Cd₇S₂Se₂Te₃ in R3m
functional: Stillinger-Weber (force field)
atomic volume: 29.4 Å³/atom

ScAlN2 in P4/mmm, -2.4% biaxial strain in the (001) plane
functional: r2SCAN
atomic volume: 9.7 Å³/atom

Sc2TiN3 in P-3m1
functional: PET-OMat-S (machine-learned potential)
atomic volume: 10.8 Å³/atom

Br₂Se₂Zr in C2/m
functional: rVV10
atomic volume: 27.9 Å³/atom

gamma-molybdenum monocarbide in P6̄m2, (0001)-plane biaxial strain: -1%
functional: AM05
atomic volume: 10.0 Å³/atom

Ag3PdNi in P2/m, at 16 GPa
functional: PBEsol
atomic volume: 13.7 Å³/atom

AlAsGa₃N₃ in P3m1
functional: AM05
atomic volume: 13.4 Å³/atom

NbSSe₃W in P3m1
functional: r²SCAN+rVV10
atomic volume: 20.8 Å³/atom

L11 PtCu in R-3m
functional: N12-SX
atomic volume: 13.6 Å³/atom

CdHgTe₄Zn₂ in R3m
functional: r²SCAN+D3(BJ)-ATM
atomic volume: 31.4 Å³/atom

Al₂As₃In₂Sb in Cm
functional: LDA
atomic volume: 26.2 Å³/atom

GaTaO₄ (gallium orthotantalate) in Cmmm, +1% [010] uniaxial strain
functional: HSE06
atomic volume: 11.0 Å³/atom

Sn4Si3Ge in Cm
functional: PBEsol
atomic volume: 27.3 Å³/atom

rock-salt InP in Fm-3m, -0.5% biaxial strain in the (110) plane
functional: r2SCAN
atomic volume: 20.6 Å³/atom
experiment: unstrained InP (F-43m): volume = 25.27 Å³/atom (diffraction)

CoNZn₃ in P4/mmm
functional: PBEsol
atomic volume: 12.3 Å³/atom

AuIrTi₄ in P4/mmm
functional: PBEsol
atomic volume: 15.8 Å³/atom

4H-SnS2 in P63mc
functional: SCAN+rVV10
atomic volume: 23.2 Å³/atom

Ir₄NbPt in F4̄3m
functional: r2SCAN
atomic volume: 15.7 Å³/atom

AsBN₄Si in R3
functional: r2SCAN
atomic volume: 12.9 Å³/atom

AgLa₂Si in Fm3̄m
functional: PET-OMAD-S (machine-learned potential)
atomic volume: 25.2 Å³/atom

FeIr₅ in Cmmm, -1.2% [100] uniaxial strain
functional: HSE06
atomic volume: 13.8 Å³/atom

SrPt3In2 in P6/mmm
functional: rev-vdW-DF2
atomic volume: 21.3 Å³/atom

BeSeTe₃Zn₃ in Amm2
functional: AM05+U
atomic volume: 24.7 Å³/atom

C₂Si₃ in Cm
functional: HSE06
atomic volume: 11.7 Å³/atom

zinc metasilicate ilmenite, at 5 GPa
functional: r2SCAN
atomic volume: 8.8 Å³/atom
experiment: ZnSiO3 (C2/c) at ambient pressure: volume = 11.05 Å³/atom (diffraction)

NaNbO₆Sc₂ in R3
functional: HSE06
atomic volume: 12.1 Å³/atom

Cd₂Hg₂S₅Zn in R3m, (0001)-plane biaxial strain: -1.5%
functional: PET-OMAD-S (machine-learned potential)
atomic volume: 23.4 Å³/atom

zinc aluminate spinel in Fd3̄m
functional: vdW-DF
atomic volume: 10.1 Å³/atom
experiment: volume = 9.46 Å³/atom (diffraction)

Al₃Bi₂GaSb₂ in Fmm2
functional: PET-OMat-S (machine-learned potential)
atomic volume: 31.9 Å³/atom

AsRhTi in F4̄3m
functional: r2SCAN
atomic volume: 16.8 Å³/atom
experiment: AsRhTi (Pnma): volume = 14.88 Å³/atom (diffraction)

TaRuAgCu in Pmmm
functional: MACE-MPA-0 (machine-learned potential)
atomic volume: 15.0 Å³/atom

β-white elemental phosphorus, at 1.5 GPa
functional: r²SCAN+D3(BJ)-ATM
atomic volume: 23.4 Å³/atom
experiment: P (P-1) at ambient pressure: volume = 26.47 Å³/atom (158 K, diffraction)